First-principles data

Al3Cu2 (P-3m1), -1% (0001) biaxial strain by WC -> N(E) within ~0.2 eV of EF 0.239 states/eV per atom
molybdenum by DFT-PBEsol -> N(E) within ~0.2 eV of EF 0.621 states/eV per atom, average Fermi velocity 8.056 10⁵ m/s, unscreened plasma energy averaged over polarisation directions 8.838 eV, directionally averaged resistivity–mean free path product 5.861 10⁻¹⁶ Ω m²; vs observed: plasma energy 5.78 eV (from infrared Drude fit, optical); Mo (Im-3m): product of resistivity and mean free path 6.2 10⁻¹⁶ Ω m² (film, 295 K, by Fuchs' model, Fuchs-Sondheimer fit of resistivity against thickness)